r2SCAN meta-GGA predicts that Sc3TaNb2C6 (C2/m) has a mean interband ε″ (800–2500 nm) of 27. r2SCAN meta-GGA gives tetragonal Y₄P₃Se (I4/mmm, #139) an ε′(633 nm) of 7.9 and an Im(ε) at 633 nm of 4.9. r2SCAN meta-GGA predicts that TlPHS3 (C2/m) has a zz component of the Tl electric-field-gradient tensor in its principal axis system of 3.34 ×10²¹ V/m², an EFG asymmetry parameter η at the Tl site of 0.58, a zz component of the P electric-field-gradient tensor in its principal axis system of -1.53 ×10²¹ V/m², an EFG asymmetry parameter η at the P site of 0.90, a zz component of the H electric-field-gradient tensor in its principal axis system of 0.38 ×10²¹ V/m² and an EFG asymmetry parameter η at the H site of 0.28. r2SCAN meta-GGA gives triclinic K₂ZnN₄H₈ (P-1, #2) a bulk modulus divided by modulus of rigidity of 2.63, a longitudinal speed of sound of 3.63 km s⁻¹, a shear wave velocity of 1.82 km s⁻¹, an average acoustic velocity of 2.04 km s⁻¹, a θ_D of 272 K and a κ_min of 0.81 W/m-K. r2SCAN meta-GGA predicts that Y3Pd2Cu4 (C2/m) has an Y 4d projected DOS at the Fermi level (states/eV per Y atom) of 0.99, a Pd 4d projected DOS at the Fermi level (states/eV per Pd atom) of 0.14 and a Cu 3d projected DOS at the Fermi level (states/eV per Cu atom) of 0.087. r2SCAN+rVV10 predicts that orthorhombic CeCsTeCl₂ (Cmcm, #63) has a m_e*[100] of 0.39 m0 and an electron effective mass along the c axis of 0.40 m0. r2SCAN+rVV10 gives tetragonal AgLi₂KI₄ (I-42m, #121) an n-type DOS effective mass of 0.32 m0, an electron effective density of states (Nc) at 300 K of 4.6e+18 per cm³, a gap to the next-higher conduction band of 0.89 eV, an effective mass of holes of 3.6 m0, a hole density-of-states effective mass of 2.9 m0 and an effective DOS N_v (T = 300 K) of 1.2e+20 per cm³. r2SCAN+U gives rhombohedral ZnNiTiP₃O₁₂ (R3c, #161) a maximum ρλ over the transport axes of 191 ×10⁻¹⁶ Ω m² and a spin polarisation of the current of 100 %. r2SCAN meta-GGA gives tetragonal Al₂PdNi₃Ti₂ (P-4m2, #115) a shear modulus of 55.8 GPa, a Young's modulus of 152 GPa, a Poisson's ratio of 0.36, a density of 6.82 g cm⁻³, a bulk modulus of 179 GPa and a universal anisotropy index (5G_V/G_R + K_V/K_R − 6) of 1.1. r2SCAN meta-GGA predicts that the 119Sn Mössbauer spectrum of Cs2SnW3O12 (C2) has a Sn Mössbauer shift δ (w.r.t. CaSnO₃ or SnO₂) of -0.03 mm/s, a Sn quadrupole splitting of 0.17 mm/s, a zz component of the Sn electric-field-gradient tensor in its principal axis system of -2.00 ×10²¹ V/m² and an EFG asymmetry parameter η at the Sn site of 0.19. r2SCAN meta-GGA predicts that orthorhombic AlSrH₅ (Pbcm, #57) has a shear modulus of 26.0 GPa, a Young's modulus of 65.3 GPa, a Poisson's ratio of 0.26, a density of 2.74 g cm⁻³, a bulk modulus of 44.4 GPa and a universal anisotropy index (5G_V/G_R + K_V/K_R − 6) of 1.3. GW (G0W0@r2SCAN) predicts that SrZnO2 (Pnma) has a calculated VBM–CBM gap of 4.41 eV. In experiments on SrZnO2 (Pnma), the band gap is 3.95 eV (nanostructure, optical absorption edge). r2SCAN meta-GGA gives tetragonal AgYGe₂ (P4/mmm, #123) a maximum ρλ over the transport axes of 12.5 ×10⁻¹⁶ Ω m². r2SCAN meta-GGA predicts that CaZr2Zn6 (P6/mmm) has an unscreened Drude plasma energy of 3.57 eV, an unscreened plasma energy (minimum over polarisation directions) of 2.63 eV, an energy of the lowest plasmon mode of 14.48 eV, a LSPR quality factor −ε′/ε″ (λ = 633 nm) of 0.35, a solar absorptance α_s (opaque) of 42 % and a VLT (10 nm film) of 34 %. r2SCAN+rVV10 gives orthorhombic MnSbSe₂Br (Pnma, #62) a dE_g/dP of 9.4 meV/GPa, a calculated change in band gap per unit volumetric strain of -0.34 eV, a calculated hydrostatic deformation potential of the lowest direct gap (dE/d ln V) of 0.37 eV, a normalized volume derivative of the magnetic moment, (V/M)(dM/dV) of 0.11 and a bulk modulus of 36.5 GPa. HSE06 hybrid DFT gives GdTa3O9 (C2/m) a calculated lowest direct bandgap of 4.30 eV and a calculated fundamental gap including spin–orbit effects of 4.00 eV.